Calculations on La substituting for Hf (site 1 of 2) in HfSnS4 in P3m1 (1 in 6) with HSE06+D3(BJ) (remark: doubtful) yield a calculated widest band gap in the vicinity of the Fermi level of 0.645 eV and a net magnetic moment of the simulation cell (spin only) of 1 μ_B.
With GGA-PBEsol, we obtain for Zn substituting for Au in RbKAuAs in Ama2 (1 in 8) a calculated widest band gap in the vicinity of the Fermi level of 0.862 eV and a calculated HOMO-LUMO energy gap ΔEHL of 0.000 eV.
With TM, we obtain for a neutral O interstitial in Cs2PbCl6 in P-3 (27-atom cell) a calculated widest band gap in the vicinity of the Fermi level of 2.377 eV and a calculated HOMO-LUMO energy gap ΔEHL of 1.108 eV.
Calculations on Cd3HgSe4 in Pm with r²SCAN yield a calculated widest band gap in the vicinity of the Fermi level of 0.583 eV and a calculated HOMO-LUMO energy gap ΔEHL of 0.583 eV.
With DD-PBE0, we obtain for neutral antisite Ge on the Si sublattice (Ge(Si)) (site 7 of 7) in GeSi13 in P1 (calculated in a cell of 42 atoms) a calculated widest band gap in the vicinity of the Fermi level of 0.955 eV and a calculated HOMO-LUMO energy gap ΔEHL of 0.955 eV.
With HISS, we obtain for Mn substituting for Cr in RbCdCrCl6 in P312 (1 in 6) a calculated widest band gap in the vicinity of the Fermi level of 2.608 eV, a calculated HOMO-LUMO energy gap ΔEHL of 2.608 eV, a net magnetic moment of the simulation cell (spin only) of 19 μ_B and a largest atomic spin magnetic moment of 3.888 μ_B.
With GGA-PBEsol, we obtain for Cu incorporated on the Zn sublattice (Cu(Zn)) (site 3 of 3) in Zn3Mo2O9 in P21/m (1 of 6 replaced) a calculated widest band gap in the vicinity of the Fermi level of 2.017 eV and a calculated HOMO-LUMO energy gap ΔEHL of 0.724 eV.
With HSE, we obtain for a neutral P self-interstitial (P(i)) in In7GaP4As4 in R3m (calculated in a cell of 48 atoms) (remark: doubtful) a calculated widest band gap in the vicinity of the Fermi level of 0.291 eV.
With DD-r2SCANH, we obtain for Cu2HgSiS2Se2 in Fmm2 a calculated widest band gap in the vicinity of the Fermi level of 1.198 eV and a calculated HOMO-LUMO energy gap ΔEHL of 1.198 eV.
In the lab, AgGaTe2 (I-42d) shows a band gap of 1.32 eV (chalcopyrite, 300 K). With HISS, we obtain for chalcopyrite silver gallium ditelluride a calculated widest band gap in the vicinity of the Fermi level of 1.523 eV and a calculated HOMO-LUMO energy gap ΔEHL of 1.523 eV.
Experiment gives undoped MoTe2 (P63/mmc) a band gap of 1.0 eV (single crystal, resistivity versus temperature). Calculations on La incorporated on the Mo sublattice (La(Mo)) in hexagonal molybdenum(IV) telluride (1 of 8 replaced) with DD-r2SCANH (remark: doubtful: a hybrid seldom loses a moment, so this one has probably kept a false state from its start) yield a calculated widest band gap in the vicinity of the Fermi level of 0.480 eV, a calculated HOMO-LUMO energy gap ΔEHL of 0.000 eV, a net magnetic moment of the simulation cell (spin only) of 0.000 μ_B and a largest atomic spin magnetic moment of 0.000 μ_B.
Experiment gives undoped Ag2CO3 (monoclinic, P21/m) a band gap of 2.5 eV. With HSE, we obtain for Ir incorporated on the Ag sublattice (Ir(Ag)) in monoclinic silver(I) carbonate (1 of 12 replaced) a calculated widest band gap in the vicinity of the Fermi level of 1.315 eV and a calculated HOMO-LUMO energy gap ΔEHL of 1.315 eV.
Calculations on the neutral O vacancy (V(O)) (site 1 of 2) in CuAsO4 in C2/c (calculated in a cell of 36 atoms) with HSE yield a calculated widest band gap in the vicinity of the Fermi level of 2.003 eV and a calculated HOMO-LUMO energy gap ΔEHL of 2.003 eV.
Calculations on InSbSnS in R3m with HSE yield a calculated widest band gap in the vicinity of the Fermi level of 0.210 eV and a calculated HOMO-LUMO energy gap ΔEHL of 0.210 eV.
With HSE, we obtain for Au incorporated on the Zr sublattice (Au(Zr)) in lanthanum zirconium oxide pyrochlore (1 of 8 replaced) (remark: doubtful) a calculated widest band gap in the vicinity of the Fermi level of 1.677 eV.
As measured, undoped BaNb2O6 (C2221) has a band gap of 3.77 eV (powder, diffuse reflectance). Calculations on Pb incorporated on the Nb sublattice (Pb(Nb)) in BaNb2O6 (barium metaniobate) in Pbam (25% Pb doping) with HSE (remark: doubtful: the cells may be in different spin or electronic states, so their differences needn't come from the stated change) yield a calculated widest band gap in the vicinity of the Fermi level of 2.118 eV and a calculated HOMO-LUMO energy gap ΔEHL of 2.118 eV.
With optB86b-vdW+U, we obtain for C substituting for O (4-fold site) in wolframite-type InVO4 in P2/c (1 in 32) (remark: doubtful: the cells may differ in a second way, such as a distortion that only some of them made, so their differences needn't come from the stated change) a calculated widest band gap in the vicinity of the Fermi level of 1.343 eV and a calculated HOMO-LUMO energy gap ΔEHL of 1.343 eV.
With HSE06+D3, we obtain for ZrMo2O8 (zirconium(IV) molybdate) in P-3m1 a calculated widest band gap in the vicinity of the Fermi level of 4.738 eV and a calculated HOMO-LUMO energy gap ΔEHL of 4.738 eV.
As measured, BiNbO4 (P-1) has an optical gap of 3.36 eV (at an unstated temperature, by diffuse reflectance, on a polycrystal). With DD-r2SCANH, we obtain for Ta incorporated on the Nb sublattice (Ta(Nb)) (site 2 of 2) in triclinic bismuth orthoniobate (1 of 4 replaced) a calculated widest band gap in the vicinity of the Fermi level of 4.319 eV and a calculated HOMO-LUMO energy gap ΔEHL of 4.319 eV.
With HSE, we obtain for F incorporated on the O sublattice (F(O)) (next to 1 Fe and 1 Ti) in SrBiFeTiO6 in R3 (1 of 24 replaced) (remark: not the ground state) a calculated widest band gap in the vicinity of the Fermi level of 1.380 eV, a calculated HOMO-LUMO energy gap ΔEHL of 0.387 eV, a net magnetic moment of the simulation cell (spin only) of 19 μ_B and a largest atomic spin magnetic moment of 4.148 μ_B.
With HSE, we obtain for a sheet of HfZrSnSe6 (remark: doubtful) a calculated widest band gap in the vicinity of the Fermi level of 0.832 eV.
With r2SCAN+D3(BJ), we obtain for a neutral Li interstitial in Zr3GeO8 in I-42m (24-atom cell) a calculated widest band gap in the vicinity of the Fermi level of 4.281 eV and a calculated HOMO-LUMO energy gap ΔEHL of 0.000 eV.
Calculations on the neutral Pb vacancy (V(Pb)) in Pb2CdSnSe4 in R-3m (calculated in a cell of 32 atoms) with DD-r2SCANH yield a calculated widest band gap in the vicinity of the Fermi level of 0.389 eV and a calculated HOMO-LUMO energy gap ΔEHL of 0.292 eV.
Calculations on In8PoS7Se4 in P1 (far configuration) with GGA-PBEsol yield a calculated widest band gap in the vicinity of the Fermi level of 1.320 eV and a calculated HOMO-LUMO energy gap ΔEHL of 1.320 eV.
Calculations on Se incorporated on the Mg sublattice (Se(Mg)) in antifluorite magnesium methanide (6.25% Se doping) with SCAN yield a calculated widest band gap in the vicinity of the Fermi level of 0.460 eV and a calculated HOMO-LUMO energy gap ΔEHL of 0.460 eV.
With r²SCAN, we obtain for the neutral Se vacancy (V(Se)) in BaCu2GeS3Se in P1 (calculated in a cell of 32 atoms) a calculated widest band gap in the vicinity of the Fermi level of 1.090 eV and a calculated HOMO-LUMO energy gap ΔEHL of 1.090 eV.
As measured, undoped KAgCdS2 (alloy, P-3m1) has a band gap of 1.92 eV (diffuse reflectance). Calculations on the neutral Cd vacancy (V(Cd)) in KAgCdS2 in P2/c (calculated in a cell of 30 atoms) with HSE yield a calculated widest band gap in the vicinity of the Fermi level of 2.652 eV and a calculated HOMO-LUMO energy gap ΔEHL of 2.652 eV.
With HSE, we obtain for Br incorporated on the S sublattice (Br(S)) (next to 4 Cd) in Cd4ZnS4Te in I-4m2 (1 of 12 replaced) a calculated widest band gap in the vicinity of the Fermi level of 1.062 eV and a calculated HOMO-LUMO energy gap ΔEHL of 0.000 eV.
With LDA, we obtain for the neutral O vacancy (V(O)) (site 4 of 8) in Mg3Sn5O8 in Pm (calculated in a cell of 32 atoms) a calculated widest band gap in the vicinity of the Fermi level of 0.513 eV and a calculated HOMO-LUMO energy gap ΔEHL of 0.513 eV.
With HSE, we obtain for Fr2RbSb in P63/mmc a calculated widest band gap in the vicinity of the Fermi level of 0.301 eV and a calculated HOMO-LUMO energy gap ΔEHL of 0.301 eV.
When undoped HfSe3 (ZrSe3 type, P21/m) is measured, the optical gap is 1.02 eV (diffuse reflectance spectroscopy). Calculations on Ru substituting for Hf in HfSe3 in P21/m (1 in 8) with HSE yield a calculated widest band gap in the vicinity of the Fermi level of 0.984 eV and a calculated HOMO-LUMO energy gap ΔEHL of 0.984 eV.
With DD-RSH-CAM, we obtain for O incorporated on the F sublattice (O(F)) (site 3 of 3) in SrGaF5 in C2/c (1 of 20 replaced) (remark: doubtful) a calculated widest band gap in the vicinity of the Fermi level of 9.456 eV.